First-principles data

Formula	Space group	Functional	Volume [Å³ per atom]	experiment
tetragonal K3NaSn3Se8	No. 125	PBE+D3	29.6	-
orthorhombic yttrium fluoride	-	MACE-MPA-0 (a learned potential that was trained on PBE), at its own relaxed structure and not DFT's	13.1	volume = 11.95 Å³/atom (diffraction)
cubic potassium telluride (K2Te)	No. 225	PBE0	45.7	volume = 46.50 Å³/atom (diffraction)
BaHgSe2	Pmc21	PBEsol	30.2	volume = 30.76 Å³/atom (153 K, diffraction)
cubic mercury indium sulfide (HgIn2S4)	No. 227	LAK	24.3	volume = 22.57 Å³/atom (diffraction)
rhombohedral chromium tribromide	-	r2SCAN+rVV10	26.5	volume = 25.74 Å³/atom (diffraction)
β-silver molybdate	-	BEEF-vdW	15.5	volume = 14.45 Å³/atom (298 K, diffraction)
monoclinic phosphorus pentaselenide (P2Se5)	No. 14	HSE06	33.0	volume = 26.97 Å³/atom (295 K, diffraction)
CoSb3	Im-3	LDA	22.1	volume = 23.69 Å³/atom (diffraction)
HfAu2	I4/mmm	r2SCANh	18.3	-
santarosaite (copper metaborate)	-	r2SCAN+D3	8.8	volume = 8.82 Å³/atom (diffraction)
tetragonal BaCuSeF	No. 129	r2SCAN+rVV10	20.1	-